DFT results

cadmium hydroxide chloride [P3m1] was studied in r²SCAN+rVV10, where its cell volume per atom equals 14.7 Å^3/atom. Experiment gives Cd(OH)Cl (P63mc) a volume of 14.87 Å³/atom (diffraction).
Within r2SCAN meta-GGA, MgTa2O6 [C2/m] (no spin) is found to have a cell volume per atom of 13.9 Å^3/atom. Experimentally, MgTa2O6 (P42/mnm) has a volume of 11.38 Å³/atom (diffraction).
AgCo(SeO4)2 [C2/m] was studied in r²SCAN+U, where its cell volume per atom equals 13.3 Å^3/atom.
Ag2MgHfO4 [Pnnm] was studied in r2SCAN meta-GGA, where its cell volume per atom equals 13.6 Å^3/atom.
Within r²SCAN+U+rVV10, NiSc2SbO6 [P1] is found to have a cell volume per atom of 12.3 Å^3/atom.
Within r²SCAN+rVV10, ErYO2(SeO4) [P-1] is found to have a cell volume per atom of 13.3 Å^3/atom.
SmFeCo3B [P6/mmm] was studied in r2SCAN meta-GGA, where its cell volume per atom equals 12.8 Å^3/atom.
Within r²SCAN+rVV10, NbVS3 [P-3c1] is found to have a cell volume per atom of 17.1 Å^3/atom.
Within r²SCAN+U, lithium iron(III) diphosphate [P-1] is found to have a cell volume per atom of 11.2 Å^3/atom. Measurements on LiFeP2O7 (P21) find a volume of 11.51 Å³/atom (diffraction).
Within r2SCAN meta-GGA, Li2Cr3Si3 [P63/mcm] is found to have a cell volume per atom of 12.9 Å^3/atom.
La3FeTl [P63/mmc] was studied in r2SCAN meta-GGA, where its cell volume per atom equals 29.1 Å^3/atom.
Within r2SCAN meta-GGA, Mn2CoGa [Imm2] is found to have a cell volume per atom of 13.2 Å^3/atom.
Within r²SCAN+U, Fe2ScMoO6 [R3] is found to have a cell volume per atom of 11.0 Å^3/atom.
Within r2SCAN meta-GGA, germanium disulphide [Fd-3m] is found to have a cell volume per atom of 19.6 Å^3/atom. Measurements on GeS2 (I-42d) find a volume of 22.88 Å³/atom (diffraction).
ZrRuP2 [Pnma] was studied in r²SCAN+rVV10, where its cell volume per atom equals 15.8 Å^3/atom.
SbTe3 [Im-3m] (without spin polarization) was studied in r²SCAN+rVV10, where its cell volume per atom equals 31.4 Å^3/atom.